{"formula": "MnO2", "sg": "Fd-3m, cubic", "case": "Mn-site Cr (Cr_Mn), sublattice concentration 1/8", "xc": "r²SCAN", "remark": "not the ground state", "lattice parameter a [angstrom]": 8.051, "mean dopant–neighbour distance over the 6 closest atoms [angstrom]": 1.915, "volumetric strain based on volume per atom [%]": 0.685}
{"formula": "Sb4STe5", "case": "Te-site P (P_Te) (site 3 of 3) in a sheet, sublattice concentration 1/10", "xc": "PBEsol", "remark": "doubtful", "ΔE_sub [eV]": 0.91}
{"formula": "L12 TiPt3", "sg": "Pm-3m", "case": "Rh substituting for Pt, 1 in 24", "xc": "r²SCAN", "near-Fermi-level density of states (DOS, window half-width ≈ 0.4 eV) [states/eV per atom]": 0.549}
{"formula": "Bi2Se3", "sg": "R-3c, rhombohedral", "measured": "Bi2Se3 (trigonal layered, R-3m): band gap 0.2 eV (optical measurement)", "xc": "TM", "theoretical largest energy gap near the Fermi level [eV]": 0.797, "theoretical energy gap between occupied and unoccupied states [eV]": 0.797}